According to HSE06+D3, monoclinic C34H16 in P2_1/c, monoclinic ((001) biaxial strain, ε = -1.5%) has a unit-cell edge length a of 11.34 angstrom, a b lattice parameter of 5.096 angstrom, a c of 15.96 angstrom, a calculated density of 1.529 g/cm3, a mean NN distance of 1.197 angstrom and a d_min(C–first shell) of 1.080 angstrom.
At the PBEsol+U level, cubic AgEuPt4 in F-43m, cubic (remark: not the ground state) shows a spin polarisation near the Fermi level of 12.77 % and a max. atomic spin moment m_s of 6.643 μ_B.
According to vdW-DF-cx, trigonal Cl6CsIrMg in P312, trigonal has a bulk modulus B of 23 GPa.
At the MS-PBEl level, tetragonal BaCeCo2O6 in P4/mmm, tetragonal shows a calculated band-gap energy of 0.33 eV.
According to hybrid DFT (HSE06), monoclinic FeKSe2 in C2/c, monoclinic has a calculated min. direct gap of 2.221 eV and a max. atomic spin moment m_s of 3.623 μ_B. Experiment gives it an ordered moment of 3 μB (powder, for Fe, neutron diffraction).
At the DFT (PBEsol) level, trigonal MgSe3SnZn in P3m1, trigonal shows a calculated density of 5.689 g/cm3, a mean NN distance of 2.740 angstrom, a unit-cell edge length a of 3.929 angstrom, a c of 9.723 angstrom and an average Mg-site bond length (6 nearest neighbors) of 2.746 angstrom.
According to rVV10, trigonal Mo2Re2S7Se in P3m1, trigonal has a V/N of 18.8 A^3/atom.
At the DFT (r2SCAN) level, tetragonal O4TiV in I4_1md, tetragonal (+1% [100] uniaxial strain) shows a V/N of 10.2 A^3/atom.